Computed values

orthorhombic Pt$_2$Ni$_2$CuRu$_3$ intermetallic (Fmmm, No. 69) (+1% biaxial strain in the (001) plane) was studied in DFT (PBEsol), where its lattice constant a equals 7.373 Å, its lattice constant b equals 7.454 Å, its lattice constant c equals 7.568 Å, its density equals 13.96 g/cm³, its mean distance to the nearest neighbour equals 2.621 Å and its shortest distance from Ru to its first shell of neighbours equals 2.621 Å.
TiAl3-type VPt$_3$ was studied in DFT (r2SCAN), where its lattice constant a equals 3.861 Å, its lattice constant c equals 7.904 Å, its density equals 17.93 g/cm³ and its mean distance to the nearest neighbour equals 2.730 Å. Experiment gives it a = 3.861, c = 7.824 Å (diffraction).
Pd5Sn (C2/m) was studied in DFT (r2SCAN), where its lattice constant a equals 4.843 Å, its lattice constant b equals 8.485 Å, its lattice constant c equals 4.806 Å, its density equals 11.55 g/cm³, its mean distance to the nearest neighbour equals 2.787 Å and its β of the conventional cell equals 108.6 °.
Within DFT (r2SCAN), rhombohedral Al$_5$N$_2$P$_3$ (R3m, No. 160) is found to have a lattice constant a of 3.553 Å, a lattice constant c of 44.30 Å, a density of 2.632 g/cm³, a mean distance to the nearest neighbour of 2.088 Å, a shortest distance from N to its first shell of neighbours of 1.893 Å and a longest distance from N to its first shell of neighbours of 2.116 Å.
Within r2SCAN+D3(BJ), PdNb2S4Se2 (C2/m) (+0.5% uniaxial strain along [010]) is found to have a lattice constant a of 12.13 Å, a lattice constant b of 3.317 Å, a lattice constant c of 9.945 Å, a density of 5.287 g/cm³, a mean distance to the nearest neighbour of 2.426 Å and a shortest distance from Nb to its first shell of neighbours of 2.478 Å.
Within DFT (r2SCAN), BaPtInSn2 (Imm2) is found to have a lattice constant a of 4.814 Å, a lattice constant b of 4.955 Å, a lattice constant c of 11.36 Å, a density of 8.389 g/cm³ and a mean distance to the nearest neighbour of 2.850 Å.
Within DFT (r2SCAN), Au3In (Pmmn) (+1.5% biaxial strain in the (001) plane) is found to have a lattice constant a of 4.763 Å, a lattice constant b of 6.111 Å, a lattice constant c of 5.095 Å, a density of 15.80 g/cm³, a mean distance to the nearest neighbour of 2.924 Å and a shortest distance from In to its first shell of neighbours of 2.928 Å. In the lab, Au3In (Pmmn) shows a = 4.746, b = 5.864, c = 5.168 Å (X-ray diffraction, on the paper's own axes).
trigonal Ca$_2$SF$_2$ (P$\bar{3}$m1, No. 164) was studied in DFT (r2SCAN), where its lattice constant a equals 3.916 Å, its lattice constant c equals 6.498 Å, its density equals 2.890 g/cm³, its mean distance to the nearest neighbour equals 2.435 Å and its mean distance from S to its 6 nearest neighbours equals 2.817 Å.
Ba3Ti2O7 (Fmm2) (-2.25% uniaxial strain along [010]) was studied in DFT (r2SCAN), where its lattice constant a equals 5.745 Å, its lattice constant b equals 20.76 Å, its lattice constant c equals 5.770 Å, its density equals 5.981 g/cm³, its mean distance to the nearest neighbour equals 2.101 Å and its shortest distance from Ba to its first shell of neighbours equals 2.674 Å.
Within DFT (r2SCAN), monoclinic Ni$_4$Ag intermetallic (C2/m, No. 12) is found to have a lattice constant a of 4.463 Å, a lattice constant b of 2.578 Å, a lattice constant c of 10.51 Å, a density of 9.509 g/cm³, a mean distance to the nearest neighbour of 2.464 Å and a mean distance from Ag to its 12 nearest neighbours of 2.657 Å.
Within DFT (r2SCAN), HfGeO4 (Cmmm) is found to have a lattice constant a of 6.486 Å, a lattice constant b of 6.623 Å, a lattice constant c of 3.044 Å, a density of 8.002 g/cm³, a mean distance to the nearest neighbour of 1.932 Å and a shortest distance from Ge to its first shell of neighbours of 1.883 Å.
Within hybrid DFT (HSE06), monoclinic CaSnTe$_2$ (calcium tin telluride) (C2/m, No. 12) is found to have a lattice constant a of 6.380 Å, a lattice constant b of 6.370 Å, a lattice constant c of 6.381 Å, a density of 5.302 g/cm³, a mean distance to the nearest neighbour of 3.185 Å and a mean distance from Sn to its 6 nearest neighbours of 3.188 Å.
Within r2SCAN+D3(BJ), V2Te (P4/nmm) is found to have a lattice constant a of 3.214 Å, a lattice constant c of 10.36 Å, a density of 7.123 g/cm³ and a mean distance to the nearest neighbour of 2.659 Å.
Within DFT (r2SCAN), trigonal Sc$_2$InAlN$_4$ (scandium indium aluminum nitride) (P3m1, No. 156) is found to have a lattice constant a of 3.431 Å, a lattice constant c of 10.71 Å, a density of 4.376 g/cm³ and a mean distance to the nearest neighbour of 2.026 Å.
Within DFT (r2SCAN), MgY2Rh2 (Immm) is found to have a lattice constant a of 4.215 Å, a lattice constant b of 5.956 Å, a lattice constant c of 8.291 Å, a density of 6.510 g/cm³, a mean distance to the nearest neighbour of 2.771 Å and a shortest distance from Rh to its first shell of neighbours of 2.653 Å.
orthorhombic Ga$_5$Al$_3$Sb$_4$As$_4$ (Amm2, No. 38) (+3% uniaxial strain along [100]) was studied in DFT (r2SCAN), where its lattice constant a equals 4.307 Å, its lattice constant b equals 16.71 Å, its lattice constant c equals 11.68 Å, its density equals 4.807 g/cm³, its mean distance to the nearest neighbour equals 2.540 Å and its shortest distance from Sb to its first shell of neighbours equals 2.617 Å.
monoclinic Zn$_2$HgSe$_2$Te (Cm, No. 8) was studied in DFT (r2SCAN), where its lattice constant a equals 7.273 Å, its lattice constant b equals 4.199 Å, its lattice constant c equals 10.50 Å, its density equals 6.389 g/cm³, its mean distance to the nearest neighbour equals 2.540 Å and its β of the conventional cell equals 90.00 °.
Within DFT (r2SCAN), CuHg2BS4 (I-4) is found to have a lattice constant a of 5.499 Å, a lattice constant c of 10.19 Å, a density of 6.506 g/cm³ and a mean distance to the nearest neighbour of 2.147 Å.
Within hybrid DFT (HSE06), orthorhombic AgTlSe (silver thallium selenide) (Pnma, No. 62) (-0.8% biaxial strain in the (010) plane) is found to have a lattice constant a of 8.394 Å, a lattice constant b of 4.703 Å, a lattice constant c of 7.563 Å, a density of 8.703 g/cm³, a mean distance to the nearest neighbour of 2.861 Å and a shortest distance from Ag to its first shell of neighbours of 2.675 Å. As measured, AgTlSe (Pnma) has a = 7.476, b = 4.638, c = 8.69 Å (on the paper's own axes). As measured, unstrained AgTlSe (TiNiSi type, Pnma) has a density of 8.93 g/cm³ (X-ray diffraction).
MgV2O6 (C2/m) was studied in DFT (PBEsol) (remark: doubtful), where its lattice constant a equals 9.876 Å and its β of the conventional cell equals 97.97 °. In the lab, it shows a = 9.279, b = 3.502, c = 6.731 Å (powder, X-ray diffraction, on the paper's own axes).
Within DFT (r2SCAN), trigonal Cd$_3$Hg$_5$S$_6$Se$_2$ (P3m1, No. 156) is found to have a lattice constant a of 4.222 Å, a lattice constant c of 27.61 Å, a density of 6.586 g/cm³ and a mean distance to the nearest neighbour of 2.571 Å.
Within DFT (r2SCAN), HfSn3O8 (P-4m2) (-1% uniaxial strain along [001]) is found to have a lattice constant a of 3.991 Å, a lattice constant c of 10.31 Å, a density of 6.698 g/cm³, a mean distance to the nearest neighbour of 2.054 Å, a shortest distance from Hf to its first shell of neighbours of 2.065 Å and a longest distance from Hf to its first shell of neighbours of 2.128 Å.
Within DFT (r2SCAN), orthorhombic V$_5$Ru intermetallic (Cmmm, No. 65) (-1.5% biaxial strain in the (100) plane) is found to have a lattice constant a of 4.306 Å, a lattice constant b of 8.811 Å, a lattice constant c of 4.104 Å, a density of 7.588 g/cm³, a mean distance to the nearest neighbour of 2.519 Å and a shortest distance from V to its first shell of neighbours of 2.507 Å.
Within DFT (r2SCAN), trigonal SrMg$_2$P$_2$O$_8$ (P$\bar{3}$, No. 147) is found to have a lattice constant a of 5.234 Å, a lattice constant c of 7.845 Å, a density of 2.910 g/cm³ and a mean distance to the nearest neighbour of 1.667 Å.